- Cd3F2Br4 (I4/mmm), (100) surface, 7.9 Å film: DFT (LDA) calculated lowest direct band-gap energy E_dir 2.361 eV
- Na₂LiSc₃N₃Cl₃ (Cm, No. 8): revPBE (remark: doubtful: it includes the strain energy of another functional's geometry) excess enthalpy over a mechanical mixture of R3m NaScNCl and R3m LiScNCl -1.331 meV per atom
- TiSiC₂ (P3m1, No. 156), point defect P_{C} (next to 1 Si and 3 Ti), biaxially strained by -1.5% in the ordered crystal's own (0001) plane, 1 out of 16: DFT (LDA) calculated largest spacing between adjacent energy levels near the Fermi level 0.823 eV, calculated energy of the lowest unoccupied state relative to the highest occupied state 0.000 eV
- K₂WO₄ (C2/m, No. 12), neutral point defect V_{W}, 28-atom supercell, elemental reference states: r2SCAN+D3(BJ) (remark: doubtful: it includes the strain energy of another functional's geometry) ΔE_f 16.70 eV
- Rb4PbCl6 (R-3c): DFT-PBE density ρ 3.229 g/cm^3, average nearest-neighbor distance 3.088 angstrom, unit-cell edge length a 13.01 angstrom, unit cell dimension c 16.03 angstrom, average nearest-neighbor distance around Rb (CN = 6) 3.435 angstrom
- Al₂TeSe (R3m, No. 160), two-dimensional crystal, number of layers: 1: PBE+D3(BJ) cleaving energy 0.29 J m⁻²
- (100) MnP-type PdSi surface, slab thickness = 13.9 Å: DFT-PBEsol average nearest-neighbor distance 2.413 angstrom, distance between the top and bottom atomic planes of the slab 12.84 angstrom, shortest interatomic distance d_min 2.363 angstrom
- CuAl2-type CrSb2 (I4/mcm), (101) surface, 4.3 Å film: DFT-r2SCAN calculated band gap E_g 0.00 eV; vs measured: bulk CrSb2 (Pnnm): band gap 0.14 eV (200 to 260 K, thermal gap, resistivity versus temperature)
- (001) HfOS surface (P2₁3, No. 198), slab thickness = 11.3 Å: PBE0@PBE EA 2.17 eV
- (010) Ni₂GeSi surface (Pmc2₁, No. 26), slab thickness = 5.7 Å: DFT (LDA) calculated band gap E_g 0.00 eV
- (100) Pt₂GeSi surface (Pmn2₁, No. 31), slab thickness = 3.7 Å: DFT-PBEsol (remark: doubtful: it includes the strain energy of another functional's geometry) γ_surf 1.19 J m⁻²
- Al₃V₃C₄O₄ (Pm, No. 6), neutral point defect v_{C} (site 2 of 4), 28-atom host supercell: DFT-r2SCAN DOS spin polarization near E_F 58.85 %, net magnetic moment of the simulation cell (spin only) 6.001 Bohr magnetons, maximum local spin moment 1.284 Bohr magnetons
- rhombohedral GeSe (R3m, No. 160), two-dimensional crystal, 2-layer stack: DFT (LDA) (remark: doubtful) EA 3.89 eV; vs measured: GeSe (Pnma): electron affinity 4.27 eV (ionisation energy less the band gap)
- (100) orthorhombic NiGe surface, slab thickness = 13.5 Å: DFT-r2SCAN E_vac − E_F 4.72 eV
- Ir₂PtPdSi₄ (Pm, No. 6), point defect In_{Si} (site 4 of 4), doped with 12.5% indium: DFT-PBEsol density of states within about 0.4 eV of the Fermi energy 0.185 states/eV per atom
- In2CS (R3m): DFT-PBE unit-cell edge length a 3.849 angstrom, unit cell dimension c 20.17 angstrom
- WMoTe₄ (P6̄m2, No. 187), neutral point defect V_{Te} (next to 3 W), 24-atom supercell, elemental reference states: rev-vdW-DF2 (remark: doubtful) ΔE_f 2.84 eV
- AlGa₅Se₃S₃, two-dimensional crystal: PBE+D3 ΔH_f -0.55 eV per atom
- ZrTi₅N₆ (C2/m, No. 12): PET-OMat-S (machine-learned potential) bulk modulus B 258 GPa
- NiS2 (Pnma), (001) surface, 11.1 Å film: DFT-PBE γ_surf 0.34 J m⁻²
- ZrSi₂N₄ (Pm, No. 6): DFT-PBE unit-cell edge length a 7.856 angstrom, lattice parameter b 3.087 angstrom, unit cell dimension c 7.864 angstrom, β (conventional cell) 114.1 °
- (112̄0) CdPb surface (P6̄m2, No. 187), slab thickness = 6.8 Å: WC calculated band gap E_g 0.00 eV
- zinc-blende GaBi: MACE-MPA-0 (machine-learned potential) volume per atom 32.5 Å³ per atom
- (112̄0) B₂NP surface (R3m, No. 160), slab thickness = 8.7 Å: revPBE ionization potential 4.76 eV
- HfTaC2 (P4/mmm), N substituting for C (next to 2 Hf and 4 Ta), 12.5% N: DFT-r2SCAN density of states within about 0.4 eV of the Fermi energy 0.241 states/eV per atom
- Zr, thin (101̄1)-oriented layer, t ≈ 10 Å, outermost Zr atoms replaced with Y: DFT-PBE calculated band gap E_g 0.00 eV
- rock-salt NaCl (Fm3̄m, No. 225): PBE+rVV10L (remark: doubtful: it includes the strain energy of another functional's geometry) ΔH_f -1.89 eV per atom; vs measured: formation enthalpy -411 kJ/mol (298 K, thermochemical table)
- (001) Ga₂Al₂GeO₈ surface (C2/m, No. 12), slab thickness = 15.2 Å: DFT-PBEsol ionization potential 6.76 eV
- In5AlAs6 (Cm): DFT-PBEsol unit-cell edge length a 14.10 angstrom, lattice parameter b 4.254 angstrom, unit cell dimension c 12.03 angstrom
- In₄N₂PSb (P1, No. 1), neutral point defect V_{P}, 32-atom supercell, elemental reference states: DFT-PBE (remark: doubtful: it includes the strain energy of another functional's geometry) ΔE_f -0.42 eV
- NbWAl₁₀ (P312, No. 149), point defect Cd_{Al} (site 1 of 5), doped with 10% cadmium: DFT-PBEsol density of states within about 0.4 eV of the Fermi energy 0.462 states/eV per atom
- 1T-HfS₂ (P3̄m1, No. 164), two-dimensional crystal, 2-layer stack: SevenNet-l3i5+D3(BJ) (machine-learned potential) cleaving energy 0.40 J m⁻²